First-principles data

CuAu-type In₀.₅Ga₀.₅P | DFT-LDA | atomic volume 22.2 Å^3/atom
tetragonal BiOBr | CHGNet 0.3.0+D3(BJ) (machine-learned potential) | C44 9.34 GPa | Poisson's ratio (Hill) 0.287
fcc Co | GGA-PBE | bulk modulus K 211 GPa; vs measured: bulk modulus = 187 GPa (fcc)
hexagonal Ag1 S3 Se1 Te1 Y3 (P6̄, No. 174) | SevenNet-0 (machine-learned potential) (remark: without LO-TO splitting) | ω_max(Γ) 327 cm-1
tetragonal ordered Sc₀.₈In₀.₂N (I4/mmm, No. 139) | GGA-PBEsol | atomic volume 11.5 Å^3/atom
HfZr2MoO8 (P-4m2) | SevenNet-0 (machine-learned potential) (remark: without LO-TO splitting) | ω_max(Γ) 621 cm-1
cubic Li1 Pt7 (Fm3̄m, No. 225), uniaxial strain ∥ [110]: -0.8% | GFN1-xTB (tight binding) | atomic volume 15.6 Å^3/atom; vs measured: unstrained Li1 Pt7 (Fm-3m): volume = 14.41 Å³/atom (diffraction)
CoCu (P-6m2) | GGA-PBE | atomic volume 11.5 Å^3/atom
hexagonal Al2 Co1 Zr6 (P6̄2m, No. 189) | DFT-LDA (remark: doubtful: the k-mesh, or the interpolation on it, may be too coarse) | electronic density of states near the Fermi level (within about 0.2 eV) 1.143 states/eV per atom
rhombohedral ordered Li₀.₈Na₀.₂F (R3̄m, No. 166) | GGA-PBE | calculated minimum direct energy gap 7.470 eV
orthorhombic ordered Hf₀.₅Ti₀.₅Ge (Pmma, No. 51), uniaxial strain ∥ [001]: -3.6% | TPSS | electronic density of states near the Fermi level (within about 0.2 eV) 0.474 states/eV per atom
tetragonal Ag1 H1 S1 Sr1 (P4/nmm, No. 129) | r2SCAN meta-GGA | atomic volume 18.6 Å^3/atom
L12 NbRu₃ (Pm3̄m, No. 221), at 5 gigapascals | MACE-MPA-0 (machine-learned potential) | lowest zone-center optical phonon frequency (negative if imaginary) 78.19 cm-1
L12 Ni3Pt (Pm-3m) | GGA-PBEsol | atomic volume 11.7 Å^3/atom
trigonal Au2 In3 Pd1 (P3m1, No. 156) | r2SCAN meta-GGA (remark: doubtful) | electronic density of states near the Fermi level (within about 0.2 eV) 0.290 states/eV per atom
hexagonal ordered In₀.₅Ga₀.₅S (P6̄m2, No. 187), at 2 gigapascals | PBE+D3(BJ) | atomic volume 22.6 Å^3/atom
tetragonal Bi1 O4 Sb1 (P4̄m2, No. 115) | GGA-PBE | atomic volume 13.3 Å^3/atom; vs measured: Bi1 O4 Sb1 (C2/c): volume = 12.86 Å³/atom (293 K, diffraction)
TaC (P63/mmc), at 3 GPa | GGA-PBE (remark: doubtful: it includes the strain energy of another functional's geometry) | ΔH relative to the NaCl-type structure 209.3 meV per atom
trigonal Ga2 Ge2 Te5 (P3̄m1, No. 164) | rev-vdW-DF2 | unit-cell edge length a 4.131 Å | unit cell dimension c 16.51 Å | ρ 6.280 g cm⁻³ | average distance from each atom to its closest neighbor 2.843 Å
tetragonal Cu1 O2 Sn1 (P4mm, No. 99) | PBE+D3(BJ) | bulk modulus K 36 GPa
tetragonal ordered Ba₀.₅Sr₀.₅O (P4/mmm, No. 123), at 6 gigapascals | r2SCAN meta-GGA | calculated minimum direct energy gap 2.402 eV
tetragonal As3 Rb1 Zn4 (P4/mmm, No. 123), under biaxial strain of -0.75% in the (001) plane | GGA-PBE | lowest zone-center optical phonon frequency (negative if imaginary) 17.26 cm-1
orthorhombic Ge1 Ni1 Pt2 (Pmn2₁, No. 31) | GGA-PBE | ΔHf -0.19 eV atom⁻¹
cubic ordered Mg₀.₅Cd₀.₅Ga₂O₄ (F4̄3m, No. 216), under biaxial strain of +1% in the (001) plane | GGA-PBE (remark: without LO-TO splitting) | ω_max(Γ) 701 cm-1
hexagonal Co1 Ge1 V1 (P6₃/mmc, No. 194) | MACE-MPA-0 (machine-learned potential) | bulk modulus K 186 GPa
cubic ordered GaSb₀.₇₅As₀.₂₅ (P4̄3m, No. 215) | PET-MAD-S 1.6 (machine-learned potential) | atomic volume 27.3 Å^3/atom
trigonal ordered Hf₀.₇₅Zr₀.₂₅S₀.₇₅Se₁.₂₅ (P3m1, No. 156), (0001) in-plane biaxial strain of +3.6%, no out-of-plane cell relaxation | HSE06@PBE | calculated energy gap 1.45 eV
rhombohedral ordered Ga₀.₄Al₀.₆P₀.₈As₀.₂ (R3m, No. 160) | PET-MAD-S 1.6 (machine-learned potential) | bulk modulus K 77 GPa
trigonal Mg6 S3 Se1 Te2 (P3m1, No. 156) | GGA-PBE | harmonic mean of the directional hole effective masses 0.498 mₑ
rhombohedral Al1 Co1 (R3̄m, No. 166) | GGA-PBEsol | magnetic moment per atom 0.33 Bohr magnetons per atom
orthorhombic O4 Ti1 V1 (Cmmm, No. 65), under biaxial strain of -2.4% in the (100) plane | DFT-LDA | magnetic moment per atom 0.16 Bohr magnetons per atom
cubic Bi1 O3 Rb1 (Pm3̄m, No. 221) | vdW-DF-cx | electronic density of states near the Fermi level (within about 0.2 eV) 0.416 states/eV per atom